Q: What does PBE give for LuBi2O4Br [No. 123]?
A: The calculated band gap is 1.40 eV.

Q: What does HSE06 give for 2H-SiC [P63mc]?
A: The calculated band gap is 3.16 eV.
Experiment gives it a band gap of 3.2 eV (2H).

Task: estimate the HSE06 result for RbTlBi2O4 [No. 5].
Answer: calculated band gap 2.76 eV

Q: What does HSEsol give for AgBeSi3P5 [No. 1]?
A: The calculated band gap is 1.66 eV.

Q: What does r2SCAN+rVV10 give for silver indium ditelluride [No. 122]?
A: The calculated band gap is 0.56 eV.
Experiment gives it a band gap of 0.96 eV.

Task: estimate the an optimally tuned hybrid with spin-orbit coupling result for RbLiBeF4 [No. 173].
Answer: calculated band gap 13.02 eV

Q: What does HSE06 give for cubic perovskite potassium niobium oxide?
A: The calculated band gap is 2.83 eV.

Q: What does GW (G₀W₀@r2SCAN) give for RbTl4Br5 [P4/mmm] (start: r²SCAN)?
A: The calculated band gap is 3.64 eV.

Task: estimate the r²SCAN result for MgMn3As2 [No. 115].
Answer: calculated band gap 0.00 eV

Task: estimate the HSE06 result for Ba2BiNbO6 [No. 148].
Answer: calculated band gap 3.11 eV
Experiment gives Ba2BiNbO6 (double perovskite, R-3) a band gap of 2.8 eV (film, 300 K, UV-vis-NIR absorption).

Task: estimate the r²SCAN result for Mg2MnH7 [No. 59].
Answer: calculated band gap 2.29 eV

Task: estimate the HSE06 result for Cs3LuAl2O6 [No. 43].
Answer: calculated band gap 5.28 eV